Simulation summary

PbN3Cl in P2_1/m, #11, ε_[001] = +2.4%, uniaxial by PBEsol -> cell volume per atom 16.8 A^3/atom
SrP3 in C2/m, #12 by HSE06 -> cell volume per atom 22.4 A^3/atom
KLuO2 in P63/mmc by r2SCAN -> cell volume per atom 15.2 A^3/atom
CaBi2O6 in P-31m by r2SCAN -> cell volume per atom 14.8 A^3/atom
ordered Hf0.5Zr0.5O2 in P2/c, #13 by PBEsol -> cell volume per atom 14.1 A^3/atom
Mg2CdZn3Te6 in P3m1 by r2SCAN -> cell volume per atom 31.4 A^3/atom
Fe2Pt3Mn in C2/m, #12 by HSE06 (remark: not the ground state) -> cell volume per atom 14.8 A^3/atom
Ga2Se2Te in I41md, +3% biaxial strain in the (100) plane by r2SCAN -> cell volume per atom 30.6 A^3/atom [experiment: unstrained Ga2Se2Te (I41md): volume 28.26 Å³/atom (diffraction)]